Calculations on monoclinic Ti₂Pd₂SiGe (P2₁/m) (2 + 2 superlattice) with PBEsol yield a polycrystalline shear modulus in the Voigt-Reuss-Hill approximation of 86.46 GPa, an E_Hill of 222.8 GPa, a max. Γ phonon freq. (computed cell) of 403.3 cm⁻¹, a Poisson's ratio (Voigt–Reuss–Hill average) of 0.289, a longitudinal sound velocity vl (polycrystalline) of 6.168 km/s and an isotropic aggregate VS of 3.362 km/s.
With HISS, we obtain for orthorhombic Y₂Si₃Ge₃ (Amm2) (1 + 1 superlattice) a mean atomic volume of 19.5 Å^3/atom.
Calculations on tetragonal Ba₂Cd intermetallic (I4/mmm) with PBEsol+D3(BJ) yield a N(E) within ~0.4 eV of EF of 1.038 states/eV per atom.
Calculations on AgCuAlGaSe2Te2 (P2) (2 + 2 superlattice) with PBEsol yield a mean atomic volume of 25.5 Å^3/atom.
Calculations on trigonal Sc₃Sb₂Te (P3̄m1) with HSE12 yield a calculated electronic band gap of 0.00 eV.
With LDA, we obtain for cubic monocalcium silicate perovskite (remark: doubtful: it includes the strain energy of another functional's geometry) a ΔHf of -3.31 eV atom⁻¹. Measurements on CaSiO3 (triclinic, P-1) find a formation enthalpy of -1635 kJ/mol.
Calculations on monoclinic Sr₂Cu₂AlGaN₂ (P2₁/m) (2 + 2 superlattice) with PBEsol+D3(BJ)-ATM yield a ΔHf of -0.54 eV atom⁻¹.
Calculations on monoclinic HfZrTiN (hafnium zirconium titanium nitride) (Cm) (2 + 2 superlattice) with r2SCAN yield a ρ_calc of 8.391 g/cm^3, a mean nearest-neighbour distance of 2.186 Å, a lattice parameter a of 16.31 Å, a lattice parameter b of 3.172 Å, a lattice parameter c of 10.15 Å and an angle β between the conventional lattice vectors a and c of 90.04 deg.
With HSE06, we obtain for Li2Au2SeS (Amm2) (1 + 1 superlattice) a ρ_calc of 5.994 g/cm^3, a mean nearest-neighbour distance of 2.392 Å, a lattice parameter a of 5.844 Å, a lattice parameter b of 4.623 Å, a lattice parameter c of 10.64 Å and an average distance from Se to its 4 nearest neighbors of 2.464 Å.
Calculations on monoclinic Mg₂Co₂Ga₃ intermetallic (C2/m) with MS-PBEl (remark: doubtful: it includes the strain energy of another functional's geometry) yield a ΔHf of -0.22 eV atom⁻¹.
With sX-LDA, we obtain for trigonal Sr₂AgHgBi₂ intermetallic (P3m1) (2 + 2 superlattice) a calculated electronic band gap of 0.00 eV.
With HSE06, we obtain for hexagonal cadmium(II) sulfide a compression modulus of 60 GPa. As measured, CdS (P63mc) has a bulk modulus of 59 GPa.
With r2SCAN, we obtain for tetragonal SrLiCuO₂ (strontium lithium copper oxide) (P4̄m2) (2 + 2 superlattice) (remark: doubtful: two programs disagree under PBEsol) an orientationally averaged effective hole mass (harmonic average) of 1.202 m₀.
With PET-OMAD-S (machine-learned potential), we obtain for hexagonal ScCu₂Al₃ intermetallic (P6/mmm) a ΔHf of -0.36 eV atom⁻¹.
With SCAN, we obtain for tetragonal LaAg₂Pb₂ intermetallic (I4/mmm) (remark: doubtful: it includes the strain energy of another functional's geometry) a ΔHf of -0.34 eV atom⁻¹.
Calculations on orthorhombic Au₂Zn₃Cu₃ intermetallic (Pmmm) (1 + 1 superlattice) with r2SCAN yield a ΔHf of -0.15 eV atom⁻¹.
Calculations on delafossite copper(I) aluminate (R3̄m) with PBEsol (remark: doubtful: two programs disagree under PBEsol) yield an orientationally averaged effective hole mass (harmonic average) of 2.072 m₀. Experiment gives it a hole mass of 0.6 m_e (delafossite 3R, single crystal, in the basal plane, 300 K, ARPES).
Calculations on YZrCoNiAl (Pmm2) (1 + 1 superlattice) with PET-OMat-S (machine-learned potential) yield a mean atomic volume of 17.3 Å^3/atom.
Calculations on monoclinic ZrTiSe₂S₂ (Cm) (1 + 1 superlattice) with rVV10 (remark: doubtful: the gap is so narrow that the bands may be crossed or inverted) yield a calculated electronic band gap of 0.03 eV.
Calculations on orthorhombic IrNi₃ intermetallic (Imm2) with PBEsol yield a mean atomic volume of 11.5 Å^3/atom.
Calculations on GdDyH6 (P-6m2) (1 + 1 superlattice) with OFR2 yield a N(E) within ~0.4 eV of EF of 0.547 states/eV per atom, a DOS spin polarization near EF of -91.45 % and a largest local magnetic moment (spin contribution) of 6.654 μ_B.
Calculations on rhombohedral Sb₃Te₂ (R3̄m) with SCAN+rVV10 (remark: doubtful: it includes the strain energy of another functional's geometry) yield a ΔHf of -0.01 eV atom⁻¹.
Calculations on a sheet of PbAt2 (two layers, turned 180°, At over At) with PBEsol+SOC yield an E_vac − E_CBM of 4.30 eV.
With HSE06, we obtain for monoclinic Sn₂CdGeSeSTe₂ (Pm) (1 + 1 superlattice) a calculated electronic band gap of 0.00 eV.
With LDA, we obtain for trigonal HfNbSeSTe₂ (P3m1) (1 + 1 superlattice) a mean atomic volume of 23.2 Å^3/atom.
With MACE-MPA-0 (machine-learned potential), we obtain for monoclinic Ce₂CuAgO₂S₂ (P2₁/m) (2 + 2 superlattice) a polycrystalline shear modulus in the Voigt-Reuss-Hill approximation of 37.30 GPa, an E_Hill of 97.47 GPa, a Poisson's ratio (Voigt–Reuss–Hill average) of 0.306, a longitudinal sound velocity vl (polycrystalline) of 4.503 km/s, an isotropic aggregate VS of 2.378 km/s and a Debye temperature from elastic wave velocities of 306.4 K.
With r2SCAN, we obtain for orthorhombic Mo₂B₃ (molybdenum boride) (Cmcm) (remark: doubtful: it includes the strain energy of another functional's geometry) a ΔHf of -0.38 eV atom⁻¹.
Calculations on tetragonal Pd₂AgHg intermetallic (P4/mmm) with r2SCAN yield a ρ_calc of 12.89 g/cm^3, a mean nearest-neighbour distance of 2.792 Å, a lattice parameter a of 3.283 Å, a lattice parameter c of 6.230 Å and an average distance from Hg to its 8 nearest neighbors of 2.803 Å.
Calculations on rutile-type CaBr2 (P42/mnm) with PBEsol yield a static relative permittivity of 7.7.
With PBEsol, we obtain for tetragonal InSn intermetallic (P4/nmm) (4 + 4 superlattice) a N(E) within ~0.4 eV of EF of 0.517 states/eV per atom.
Calculations on BaAu2AlGa (Pmm2) (1 + 1 superlattice) with rSCAN (remark: doubtful: differences from other cells or methods may come from unequal k-meshes, smearings or other settings) yield a N(E) within ~0.4 eV of EF of 0.518 states/eV per atom.
With r2SCAN, we obtain for Li4SiGeTe6 (Pmm2) (2 + 2 superlattice) a ΔHf of -0.61 eV atom⁻¹.